How well do first-principles methods describe Pb2Ni(PO4)2 (P21/c)?

Volume. In the lab it is 13.26 Å³/atom (293 K, diffraction). Calculations give 13.35 Å³/atom with r²SCAN+U.